DFT results

Formula & Symmetry & System & Theory & Remark & Result & lab value \\
\hline
Sn$_3$Se$_2$Te & C2/c & - & PBEsol & - & bulk modulus B$_0$ 52 GPa & - \\
La4Pd2Zn2BC & I4/mmm & -1.2% uniaxial strain along [100] & HSE06 & - & density of electronic states g(E) within roughly 0.2 eV on either side of the Fermi level 0.470 states/eV per atom; ΔE vs. the undeformed cell 0.508 meV/atom; uniaxial stress (tension positive) -0.608 GPa & - \\
BaCdCuAs$_2$ & I-4m2 & - & PET-OMAD-S (machine-learned potential) & - & average volume per atom 22.6 Å³/atom & - \\
wurtzite MgS & P63mc & - & r²SCAN & - & average volume per atom 22.6 Å³/atom & MgS (Fm-3m): volume 17.61 Å³/atom (diffraction) \\
ordered PbSe$_{0.2}$Te$_{0.8}$ & C2/m & (010)-plane biaxial strain: +2% & HSE06 & - & calculated energy gap 0.96 eV & - \\
CuInAl3GaSe8 & R3m & - & SevenNet-0 (machine-learned potential) & without LO-TO splitting & maximum zone-center phonon frequency (no LO-TO splitting) 321 cm^-1 & - \\
HgAl$_2$ & Fm-3m & fixed AuAl$_2$ cell & PBEsol & without LO-TO splitting & maximum zone-center phonon frequency (no LO-TO splitting) 283 cm^-1 & - \\
V$_3$IrGeSi$_3$ & R3 & - & PET-OMat-S (machine-learned potential) & without LO-TO splitting & maximum zone-center phonon frequency (no LO-TO splitting) 420 cm^-1 & - \\
hexagonal Pd$_2$Si & - & - & r²SCAN & - & lattice parameter along the a axis 6.471 angstrom; c lattice constant 3.501 angstrom; crystallographic density D$_x$ 9.454 g/cc; mean NN distance 2.461 angstrom & a = 6.493 Å (Fe2P type), density 9.59 g/cm³ \\
FrCdICl$_2$ & P4/mmm & - & PET-MAD-S 1.6 (machine-learned potential) & - & arithmetic mean of the Voigt and Reuss shear moduli 13.10 GPa; aggregate Young's modulus Y (VRH) 34.29 GPa; maximum zone-centre vibrational frequency of the computational cell 181.6 cm^-1; polycrystalline Poisson's ratio ν (Hill average) 0.309; longitudinal wave speed c$_L$ in a polycrystal 3.009 km/s; S-wave velocity of the polycrystalline material 1.583 km/s & - \\
Cu & - & uniaxial strain ∥ [001]: -1% & r²SCAN & - & crystallographic density D$_x$ 9.239 g/cc; mean NN distance 2.522 angstrom; smallest first-neighbour distance of copper 2.522 angstrom; distance from copper to the furthest atom in its first coordination sphere 2.540 angstrom; mean strain normal to the load axis 0.462 % & unstrained Cu (Fm-3m): density 8.93 g/cm³ (wire) \\
InPS$_3$ & C2/m & - & rVV10 & doubtful & directional harmonic mean hole mass ⟨1/m$_h$*⟩⁻¹ 0.578 mₑ & - \\
VAu$_2$ & Immm & - & r²SCAN & not the ground state; doubtful: it relaxed to a cell whose proportions differ from the given one's by over 8%; without LO-TO splitting & maximum zone-center phonon frequency (no LO-TO splitting) 206 cm^-1 & - \\
ordered Sn$_{0.5}$Ge$_{0.25}$Si$_{0.25}$ & Pmm2 & - & r²SCAN & - & distance from tin to the furthest atom in its first coordination sphere 2.774 angstrom & - \\
W$_2$AlC & P6$_3$/mmc & (10-10)-plane biaxial strain: -1.5% & HSE06 & - & frequency of the lowest Γ-point optical mode (negative values denote imaginary frequencies) 60.41 cm^-1 & - \\
Hf2V3Pt & R-3m & -1.5% uniaxial strain along [0001] & HSE06 & without LO-TO splitting & maximum zone-center phonon frequency (no LO-TO splitting) 333 cm^-1 & - \\
Hf3Si5 & P-62m & - & vdW-DF-C09 & - & average volume per atom 16.3 Å³/atom & - \\
ZrTiAs & I4/mmm & P = 10 GPa & r²SCAN & without LO-TO splitting & maximum zone-center phonon frequency (no LO-TO splitting) 382 cm^-1 & - \\
ordered ZnS$_{0.2}$Te$_{0.8}$ & Imm2 & - & r²SCAN & - & frequency of the lowest Γ-point optical mode (negative values denote imaginary frequencies) 45.33 cm^-1; direction-averaged optical dielectric constant 7.486; direction-averaged n(0) 2.736 & - \\
B$_2$PSb & P-4m2 & - & HSE06 & - & calculated energy gap 1.23 eV & - \\
AlB$_2$P$_2$Sb & P3m1 & - & PBEsol & - & average volume per atom 16.6 Å³/atom & - \\
Ti8MgCd3 & C2/m & - & PET-MAD-S 1.6 (machine-learned potential) & - & ΔH$_f$ -0.08 eV atom⁻¹ & - \\
LaSi$_2$TaO$_8$ & I-4 & - & PBEsol & - & c$_{13}$ 144.8 GPa; c$_{33}$ 267.2 GPa; c$_{44}$ 36.29 GPa; polycrystalline Poisson's ratio ν (Hill average) 0.357; longitudinal wave speed c$_L$ in a polycrystal 6.742 km/s; S-wave velocity of the polycrystalline material 3.176 km/s & - \\
w-BN & - & uniaxial strain ∥ [11-20]: -1.2% & DD-r2SCANH & - & calculated E$_g$ (direct) 10.83 eV & BN (hexagonal (layered), P63/mmc): smallest direct gap 6.42 eV (film, 300 K, photocurrent excitation spectroscopy) \\
Co$_3$IrGe$_4$ & Pm & - & PBEsol & - & average volume per atom 13.3 Å³/atom & - \\
Zr$_6$IrPd & I4/mmm & - & PBEsol & - & calculated energy gap 0.00 eV & - \\
InAlPAs & Pmm2 & - & HSE06 & - & calculated E$_g$ (direct) 1.868 eV & - \\
Ba$_4$Pd$_4$Te$_3$Se & Imm2 & - & GAM & - & average volume per atom 30.8 Å³/atom & - \\
Ag$_2$MgGeSe$_2$Te$_2$ & C2 & - & PBEsol & - & arithmetic mean of the Voigt and Reuss shear moduli 13.29 GPa; aggregate Young's modulus Y (VRH) 36.42 GPa; polycrystalline Poisson's ratio ν (Hill average) 0.370; longitudinal wave speed c$_L$ in a polycrystal 3.467 km/s; S-wave velocity of the polycrystalline material 1.573 km/s & - \\
Hg$_2$Zn$_3$S$_2$Te$_3$ & Imm2 & uniaxial strain ∥ [100]: -1% & PET-MAD-S 1.6 (machine-learned potential) & without LO-TO splitting & maximum zone-center phonon frequency (no LO-TO splitting) 274 cm^-1 & - \\
KNbO3 & P4mm & - & PBEsol & without LO-TO splitting & maximum zone-center phonon frequency (no LO-TO splitting) 587 cm^-1 & KNbO3 (orthorhombic perovskite, Amm2): highest zone-centre phonon 602 cm⁻¹ (ceramic, 300 K, Raman scattering) \\
ZrRhSb & F-43m & - & r²SCAN & - & arithmetic mean of the Voigt and Reuss shear moduli 69.08 GPa; aggregate Young's modulus Y (VRH) 179.4 GPa; c$_{11}$ 236.8 GPa; c$_{12}$ 104.4 GPa; c$_{44}$ 71.08 GPa & - \\